| Crystal | Symmetry | Functional | Volume [Å^3/atom] | experimental value |
|---|---|---|---|---|
| Ca2PdRh3Sb4 | P-4m2 | r²SCAN | 22 | - |
| AuCl4P | P21/c | r2SCAN+rVV10 | 26 | - |
| Cu3LaZn2 | P6/mmm | r²SCAN | 16 | - |
| C4H4CdN10 | Pbcn | r2SCAN+rVV10 | 10 | volume 10.70 Å³/atom (296 K, diffraction) |
| Pt6SbSc | P4/mmm | r²SCAN | 16 | - |
| La2YFeBi | P4/mmm | r2SCAN+rVV10 | 28 | - |
| Tm5Pd2In4 | Pbam | r²SCAN | 23 | - |
| Rh2SnAs | Pmn21 | r²SCAN | 17 | - |
| AlAuY4Zn2 | R-3m | r²SCAN | 23 | - |
| Eu4KS5 | C2/m | r2SCAN+rVV10 | 26 | - |
| Cr4F12Fe | Immm | r2SCAN+U | 13 | - |
| Al2FeIr2NiZr2 | P-4m2 | r²SCAN | 15 | - |
| Li8CeSe6 | R-3 | r²SCAN | 20 | - |
| Ba6Ge2HN | P21/c | r2SCAN+rVV10 | 32 | - |
| C8H8ClIO | P21/c | r2SCAN+rVV10 | 11 | - |
| Ba4F17La3 | P1 | r²SCAN | 16 | - |